Computed values

- Mg₆HgCd₂ [P-62m, no. 189]: r²SCAN E_form -0.1 eV atom⁻¹
- DyPo [Fm-3m, no. 225]: r2SCAN+rVV10 (remark: 4f levels left out) calculated energy band gap 0.0 eV
- SrAu2Al [Pnma]: r²SCAN plasma energy ħω_p 3.58 eV, rms electron group velocity at EF 5.45 ×10⁵ m/s, ρ0 × λ 22.2 ×10⁻¹⁶ Ω m², minimum plasma frequency 3.13 eV, maximum Drude plasma frequency 4.25 eV, ρ × λ (best axis) 15.6 ×10⁻¹⁶ Ω m²
- Ti₁₀FeAs₅ [I422, no. 97]: r²SCAN average Bader charge of Ti 1.04 e, average Bader charge of Fe -1.44 e, average Bader charge of As -1.79 e
- TlCu₂TcCl₈ [P-1, no. 2]: r2SCAN+rVV10 unsigned on-site spin magnetic moment (Cu, w/ SOC) 0.33 μB, unsigned on-site spin magnetic moment (Tc, w/ SOC) 1.95 μB
- SrRh₃Sn₂ [P6/mmm, no. 191]: r²SCAN average Bader charge of Sr 1.42 e, average Bader charge of Rh -0.75 e, average Bader charge of Sn 0.41 e
- Gd2Re3B6 [C2/c]: r²SCAN (remark: metallic, and in good metals electrons carry most of the heat) bulk modulus divided by modulus of rigidity 1.74, compressional wave velocity 5.90 km s⁻¹, shear wave velocity 3.37 km s⁻¹, mean sound speed 3.74 km s⁻¹, θ_Debye 486 K, minimum lattice thermal conductivity κ_min 1.3 W m⁻¹ K⁻¹
- V₃Rh₂Ir₃ [Immm, no. 71]: r²SCAN absorptive part of the interband relative permittivity at 3 eV 29, absorptive part of the interband relative permittivity at 5 eV 8.1
- MnSn₃ [P-1, no. 2]: r²SCAN average Bader volume of Mn 14.6 Å³, average Bader volume of Sn 27.4 Å³
- EuRu4Sb12 [Im-3]: r²SCAN magnetization M 0.4 μ_B/atom [measured: saturation moment per atom = 0.3647 μB (polycrystal, 2.1 K, magnetisation)]
- Ca₂NpO₄ [Pbam, no. 55]: r²SCAN cell volume per atom 14 Å3/atom
- Ca4Pt2Zn3 [C2/m]: r²SCAN B0 46 GPa